As2RuZn in #160 by optB88-vdW -> volume 22.0 Å³ per atom
w-BN in #186, +0.8% (11-20) biaxial strain by GFN1-xTB (tight binding) -> volume 6.0 Å³ per atom [experiment: unstrained BN (F-43m): volume 5.91 Å³/atom (diffraction)]
rocksalt CHf, under uniaxial strain of -1% in the [001] direction by DFT-PBEsol -> volume 12.2 Å³ per atom
AlN by DFT-PBEsol -> volume 10.5 Å³ per atom [experiment: volume 10.43 Å³/atom (diffraction)]